Simulation summary

| Crystal | Symmetry | System | Theory | Remark | Result | experimental value |
|---|---|---|---|---|---|---|
| In5Sn2 | C2/m | +1.5% uniaxial strain along [100] | MACE-MPA-0 (machine-learned potential) | - | strain energy 0.133 meV atom⁻¹; tension-positive uniaxial stress 0.088 GPa | - |
| Ti2Cu3 | I4/mmm | - | PET-OMat-S (machine-learned potential) | - | formation energy -0.08 eV per atom | formation enthalpy = -46.8 kJ/mol (calorimetry) |
| TiIr | P4/mmm | +3.6% shear strain between [001] and [100] | N12 | - | mean density of states in a window of roughly ±0.2 eV centred on E$_{F}$ 1.012 states/eV per atom; mean carrier speed at the Fermi energy 4.169 10⁵ m/s; strain energy 4.123 meV atom⁻¹; shear component of the stress tensor 2.538 GPa | - |
| AgCu$_{2}$MnSe$_{4}$ | Ama2 | - | OFR2 | doubtful: it includes the strain energy of another functional's geometry | energy difference ΔE with respect to the I$\bar{4}$2m ordered configuration 13.56 meV atom⁻¹ | - |
| Sr2LaRuO6 | P4/mmm | on the lattice of Sr2ScRuO6 | MVS | - | mean density of states in a window of roughly ±0.2 eV centred on E$_{F}$ 0.675 states/eV per atom | - |
| Ag$_{7}$Ga | Fmmm | - | TPSS | doubtful: it includes the strain energy of another functional's geometry | formation energy -0.02 eV per atom | - |
| scandium(III) oxide | R$\bar{3}$ | - | LDA | - | energy relative to the R$\bar{3}$c phase 58.62 meV atom⁻¹ | - |
| ScRu2P2 | I4/mmm | - | r2SCAN | - | formation energy -1.04 eV per atom | - |
| BaPbCl | R$\bar{3}$m | - | vdW-DF3-opt1 | without LO-TO splitting | highest Γ-point phonon frequency 169 cm^-1 | - |
| Pt$_{4}$Au$_{2}$Ag$_{3}$ | C2/m | - | HSE06 | - | formation energy 0.01 eV per atom | - |
| C$_{2}$H$_{4}$O$_{2}$SSe | Pc | - | HSE06+D3 | - | unit-cell parameter a 5.708 Å; cell length b 5.407 Å; c-axis lattice parameter 8.852 Å; volumetric mass density 2.371 g/cm^3; average nearest-neighbour interatomic distance 1.278 Å; lattice parameter β (conventional cell) 118.7 ° | a = 5.62, b = 5.429 Å (single crystal, 173 K, single-crystal X-ray diffraction, on the paper's own axes) |
| Ni$_{4}$AuIn | C2/m | at p = 5 GPa | vdW-DF-C09 | - | atomic volume 12.7 Å3/atom | - |
| Ta$_{5}$Cu | C2/m | - | HSE06 | - | mean density of states in a window of roughly ±0.2 eV centred on E$_{F}$ 0.606 states/eV per atom | - |
| CoPtO$_{4}$ | I4$_{1}$md | AFM, alternating (001) planes | r2SCAN | doubtful | magnetic moment per atom 0.00 μB per atom | - |
| ZrCrSb | Pnma | -0.8% uniaxial strain along [010] | PBEsol+U | - | largest local spin magnetic moment μ$_{spin}$ 3.853 Bohr magnetons | - |
| LaPtPb$_{2}$Si | I4mm | -1.2% uniaxial deformation along [110] | HSE06 | - | mean density of states in a window of roughly ±0.2 eV centred on E$_{F}$ 0.258 states/eV per atom | - |
| Ga$_{2}$AlSb$_{2}$P | Imm2 | - | PBEsol | - | computed band gap 0.59 eV | - |
| CrFe$_{5}$Cu$_{2}$ | I4/mmm | - | r2SCAN | doubtful | magnetic moment per atom 1.31 μB per atom | - |
| Cr3PtAu4 | P2/m | - | PET-OMat-S (machine-learned potential) | - | shear modulus (VRH average) 44.00 GPa; VRH-averaged elastic modulus E 119.1 GPa; ν$_{VRH}$ 0.353; isotropic aggregate V$_{P}$ 3.701 km/s; polycrystalline transverse sound velocity 1.764 km/s; θ$_{D}$ from the mean sound velocity 231.0 K | - |
| C$_{6}$H$_{2}$B$_{2}$Cl$_{2}$Se$_{4}$ | P$\bar{1}$ | at p = 2 GPa | r2SCAN+D3(BJ) | - | effective mass of electrons 1.07 mₑ | - |
| Mn2PbAl | P4/mmm | - | PBEsol | - | elastic constant C$_{33}$ 86.75 GPa; elastic constant C$_{44}$ -1.92 GPa | - |
| Xe | Fm-3m | - | HSE06+D3 | - | atomic volume 72.4 Å3/atom | - |
| SrAg3Al2 | P6/mmm | -1.5% uniaxial strain along [0001] | AM05 | - | mean density of states in a window of roughly ±0.2 eV centred on E$_{F}$ 0.492 states/eV per atom; tension-positive uniaxial stress -1.367 GPa | - |
| ordered Sn$_{0.125}$Ge$_{0.25}$Si$_{0.625}$ | Pmm2 | - | LDA | - | formation energy 0.07 eV per atom | - |
| ordered IrCoSi$_{0.75}$Ge$_{0.25}$ | Pm | - | HSE06 | - | mean density of states in a window of roughly ±0.4 eV centred on E$_{F}$ 0.241 states/eV per atom; spin polarization near the Fermi level -0.88 %; largest local spin magnetic moment μ$_{spin}$ 1.976 Bohr magnetons | - |
| Ag$_{6}$SnSO$_{8}$ | I4$_{1}$/amd | +2% (110) biaxial strain | r2SCAN | - | perpendicular strain ε$_{⊥}$ along the (110) normal -2.334 % | - |
| TiMo$_{2}$S$_{2}$Se$_{4}$ | P3m1 | - | r2SCAN+D3(BJ) | - | atomic volume 20.5 Å3/atom | - |
| B$_{5}$PAs$_{3}$Sb | R3m | +3% (10$\bar{1}$0) biaxial strain | GFN1-xTB (tight binding) | - | strain energy 25.36 meV atom⁻¹; average in-plane stress (σ$_{xx}$ + σ$_{yy}$)/2 (tensile > 0) 9.490 GPa | - |
| Co2Pd2Cu | I4mm | - | mBEEF | - | mean density of states in a window of roughly ±0.2 eV centred on E$_{F}$ 0.658 states/eV per atom; spin polarization near the Fermi level -50.80 %; largest local spin magnetic moment μ$_{spin}$ 2.022 Bohr magnetons | - |
| BaVMnP$_{2}$ | F222 | - | MACE-MPA-0 (machine-learned potential) | not the ground state | atomic volume 20.0 Å3/atom | - |
| Hf$_{3}$Ti$_{3}$CN$_{2}$ | P31m | - | BEEF-vdW | - | computed band gap 0.00 eV | - |
| rock-salt mercuric selenide | Fm$\bar{3}$m | at p = 6 GPa | HSE06 | - | mean density of states in a window of roughly ±0.2 eV centred on E$_{F}$ 0.372 states/eV per atom; mean carrier speed at the Fermi energy 7.208 10⁵ m/s | - |